Cs2KCoC6N6 (Fm-3m) by DFT-PBEsol (remark: doubtful) => directional harmonic mean hole mass ⟨1/mh*⟩⁻¹ 6.222 m0
HfZrN2O (I4mm) by DFT-PBEsol => ΔEf -2.3 eV per atom
TiAlO3 (R3m) by HSE06+BSE => EB of the lowest-lying direct exciton 1.732 eV, first bright exciton energy EX 2.327 eV, photon energy at which the absorption coefficient reaches 10 μm⁻¹ 2.241 eV
tetragonal CoAg5 (P4/mmm) by EAM (force field) => polycrystalline shear modulus in the Voigt-Reuss-Hill approximation 37.26 GPa, E_Hill 100.7 GPa, elastic constant C11 181.4 GPa, elastic constant C12 65.39 GPa, elastic constant C13 98.06 GPa, elastic constant C33 130.2 GPa
C14 TiCr2 (P63/mmc), under 6 GPa by DFT-HSE06 => cell volume per atom 13 Å³ per atom; vs measured: TiCr2 (P63/mmc) at ambient pressure: volume 14.05 Å³/atom (diffraction)
ScPd8 (I4/mmm) by DFT-PBEsol => D(E) averaged from about 0.2 eV below to about 0.2 eV above EF 1.079 states/eV per atom, polycrystalline shear modulus in the Voigt-Reuss-Hill approximation 63.77 GPa, E_Hill 171.8 GPa, elastic constant C11 295.0 GPa, elastic constant C12 103.4 GPa, elastic constant C13 163.8 GPa
monoclinic C14H8Se2 (P21/c) by DFT (LDA) (remark: doubtful) => directional harmonic mean hole mass ⟨1/mh*⟩⁻¹ 3.408 m0
tetragonal RhCo3Al4 (P4/mmm) by SOGGA => D(E) averaged from about 0.2 eV below to about 0.2 eV above EF 0.486 states/eV per atom
trigonal Ti3Pt2NiSi3 (P3m1) by DFT-r2SCAN => ΔEf -1.0 eV per atom
monoclinic CCl3F3Sn (C2/m) by DFT (LDA) => theoretical bandgap 3.9 eV
trigonal Ac2SiI2 (P-3m1), biaxial ε∥ = +1%, (0001) plane by rev-vdW-DF2 => directional harmonic mean hole mass ⟨1/mh*⟩⁻¹ 0.453 m0, strain energy 1.457 meV atom⁻¹, average in-plane normal stress (+ tensile, − compressive) 0.574 GPa
rhombohedral Nb4PbC2 (R-3m) by DFT-HSE06 => cell volume per atom 15 Å³ per atom
trigonal RbCs5As2 (P3m1) by DFT-r2SCAN => cell volume per atom 48 Å³ per atom
orthorhombic Ga5NPAs3 (Imm2) by DFT-r2SCAN => theoretical bandgap 0.5 eV
trigonal HfPtS3Te (P3m1) by r2SCAN+SOC => directional harmonic mean hole mass ⟨1/mh*⟩⁻¹ 2.213 m0
InAs (P63/mmc) by AM05 => D(E) averaged from about 0.2 eV below to about 0.2 eV above EF 0.395 states/eV per atom, ⟨vF⟩ 7.340 10⁵ m/s
monoclinic AuZnI3 (C2/m) by DFT-HSE06 (remark: doubtful: the cell's symmetry or starting geometry may have kept it from a lower structure) => theoretical bandgap 1.9 eV
tetragonal Pb2AgCuS2F2 (P-4m2) by B1WC => theoretical bandgap 2.2 eV
C24H16N2 (P21/c) by rVV10 (remark: doubtful: the cell isn't fully relaxed) => directional harmonic mean hole mass ⟨1/mh*⟩⁻¹ 3.563 m0
orthorhombic PtSeO4 (Cmcm), under 2.5 GPa by DFT-HSE06 => cell volume per atom 12 Å³ per atom
rhombohedral AgNbN2 (R-3m) by DFT-HSE06 (remark: doubtful) => ΔEf -0.4 eV per atom
hexagonal Ta4CdC2As (P-6m2) by DFT-r2SCAN => cell volume per atom 15 Å³ per atom
triclinic C10H12O8 (P-1), under 2 GPa by rVV10 (remark: doubtful) => directional harmonic mean hole mass ⟨1/mh*⟩⁻¹ 4.434 m0
rhombohedral BiInTe3 (R3m), using the BiAsTe3 cell parameters by HSE06+D3 => theoretical lowest direct bandgap 1.176 eV